{"compound": "trigonal Rh₅PtNi₄", "space_group": "P3m1", "system": "-2.4% strain applied along the [0001] axis", "method": "DFT-HSE06", "calculated electronic band gap [eV]": 0.00}
{"compound": "orthorhombic GaAlPAs", "space_group": "Pmm2", "system": "+1.5% (100) biaxial strain", "method": "DD-RSH-CAM", "calculated electronic band gap [eV]": 1.76}
{"compound": "orthorhombic SrCd₂Pt", "space_group": "Cmcm", "method": "v2-sregTM", "calculated electronic band gap [eV]": 0.00}
{"compound": "monoclinic ordered Cd₀.₅Hg₀.₅S", "space_group": "P2₁", "method": "DFT-PBEsol", "calculated electronic band gap [eV]": 0.27}
{"compound": "orthorhombic Ca₃Ti₂O₇", "space_group": "Cmc2₁", "measured": "band gap 3.94 eV (single crystal, 300 K, optical absorption)", "method": "PBE0", "calculated electronic band gap [eV]": 4.77}
{"compound": "tetragonal CoNiP", "space_group": "P4/nmm", "method": "HSEsol", "calculated electronic band gap [eV]": 0.00}
{"compound": "trigonal AgLi₂IrH₆", "space_group": "P-3m1", "system": "+0.5% (0001) biaxial strain", "method": "DFT-HSE06", "calculated electronic band gap [eV]": 3.13}
{"compound": "rhombohedral Cs₄CrGeBr₁₂", "space_group": "R-3m", "system": "+3% strain applied along the [0001] axis", "method": "DFT-PBEsol", "calculated electronic band gap [eV]": 0.00}
{"compound": "trigonal Cr₂Ga₂Se₅", "space_group": "P-3m1", "method": "DFT (LDA)", "calculated electronic band gap [eV]": 0.00}
{"compound": "tetragonal ordered MgS₀.₅Se₀.₅", "space_group": "P4/mmm", "method": "HSE06@PBE", "calculated electronic band gap [eV]": 3.12}
{"compound": "monoclinic SrMg₃PbN₄", "space_group": "Cm", "system": "+1.5% strain applied along the [001] axis", "method": "DFT-HSE06", "calculated electronic band gap [eV]": 1.34}
{"compound": "rhombohedral Ga₄B₃As₇", "space_group": "R3m", "system": "+2% (0001) biaxial strain", "method": "DFT (LDA)", "calculated electronic band gap [eV]": 0.18}